Simulation summary

tetragonal ZrTaNb2Ge2 (#99) | HSE06 | volume 18 Å³/atom
trigonal Y2Pt3CuAl2 (#156) | PBEsol | phonon-limited resistivity at 300 K 22 μΩ cm
orthorhombic Mg2SiO4 (dimagnesium silicate) (#36), under 10 GPa | PBEsol | volume 8 Å³/atom; vs measured: Mg2SiO4 (Pnma) at ambient pressure: volume 10.33 Å³/atom (298 K, diffraction)
cubic Al2WMo (#225) | PBEsol | lowest optical phonon at the zone centre (negative if imaginary) 101.0 cm⁻¹
rhombohedral ScGaF6 (#148) | PBEsol | volume 14 Å³/atom
hexagonal NaCaAt3 (#194), under 3 GPa | HSE06 | calculated band gap 2.3 eV
tetragonal SrAu2Sn2 (#139) | r2SCAN | density of states within about 0.2 eV of the Fermi level 0.399 states/eV per atom | Drude plasma energy (mean over directions) 6.143 eV | Drude plasma energy (in the basal plane) 6.678 eV | Drude plasma energy (along c) 4.899 eV | resistivity times mean free path, ρλ (mean over directions) 12.80 10⁻¹⁶ Ω m² | resistivity times mean free path, ρλ (in the basal plane) 10.92 10⁻¹⁶ Ω m²
tetragonal scheelite BiVO4 (I41/a), +1% uniaxial strain along [001] | r2SCAN | lowest optical phonon at the zone centre (negative if imaginary) 51.99 cm⁻¹ | mean electronic relative permittivity 6.419 | long-wavelength refractive index (mean over directions) 2.534 | birefringence (extraordinary less ordinary index) -0.204; vs measured: unstrained BiVO4 (phase not stated): refractive index 2.45 (single crystal, at 670 nm, mean refractive index)
rhombohedral InGaPSb (#160) | r2SCAN | formation energy -0.2 eV/atom
cubic SrCaAgAs (#216) | PET-OMAD-S (machine-learned potential) | volume 25 Å³/atom
rhombohedral Ti2AlN (#160) | PBEsol | density of states within about 0.4 eV of the Fermi level 0.446 states/eV per atom
tetragonal BaCoNiP2 (#119) | HSE06 | calculated band gap 0.0 eV